According to HSE, Fe11Si5 in Pm-3m has a computed band gap of 0.00 eV.

At the SG4 level, LaAg₂Sn₂ in I4/mmm shows a volume of 23.8 Å³/atom.

In the lab, InTaO4 (P2/c) shows a volume of 11.98 Å³/atom (diffraction). At the HSE level, InTaO4 in Cmcm shows a volume of 15.0 Å³/atom.

At the r²SCAN level, LaCr₄Se₈ in R3̄m (↑↓↑↓ spin stacking of (101̄0) planes) shows a density of states within about 0.4 eV of the Fermi level of 0.355 states/eV per atom, a largest spin moment on one atom of 3.000 μB, an energy relative to the ferromagnetic start of 50.22 meV per Cr atom and a spin polarisation near the Fermi level of -5.80 %.

At the GGA-PBEsol level, InAl₃B₂N₆ in P3m1 (pressure: 10 GPa) shows a volume of 9.3 Å³/atom.

According to HSE, InScB2N4 in I-42m has a volume of 9.7 Å³/atom.

According to GGA-PBEsol, Fe₃Ir in P4/mmm has a longitudinal speed of sound in a polycrystal of 5.447 km/s, a transverse speed of sound in a polycrystal of 2.891 km/s and an elastic Debye temperature of 417.2 K.

According to GGA-PBEsol, Cd₃ZnSeTe₃ in P3m1 has a mean electron mass of 0.06 m_e.

At the r²SCAN level, ordered Sn₀.₄Si₀.₂Ge₀.₄ in R3m shows a density of states within about 0.2 eV of the Fermi level of 0.072 states/eV per atom.

At the GGA-PBEsol level, Fe₃Co₅ in Pmm2 (keeping the Ir₃Co₅ lattice) (remark: doubtful: a control may not isolate what it is meant to, or may not be quite as described) shows a density of states within about 0.2 eV of the Fermi level of 0.908 states/eV per atom, a spin polarisation near the Fermi level of -62.88 % and a largest spin moment on one atom of 2.713 μB.

At the HSE level, ZnIrF₆ in R3̄ shows a computed band gap of 2.06 eV.

At the DFT-LDA level, Pb4SnSTe4 in I4/mmm shows an energy of formation of -0.39 eV/atom.